HfV2SnS8 [#6], freestanding sheet, 1 layer; HSE06+D3(BJ); magnetization M: 0.17 μB/atom
NiBi2F8 [#12]; HISS (remark: not the ground state); magnetization M: 0.18 μB/atom
NaCrSe2 [#160]; rMS-RPBEl; magnetization M: 0.75 μB/atom [experiment: NaCrSe2 (R-3m): saturation moment per atom 0.75 μB (single crystal, in a saturating field, 2 K, SQUID magnetometry)]
Mn2FeB2 [#127]; HISS; magnetization M: 1.64 μB/atom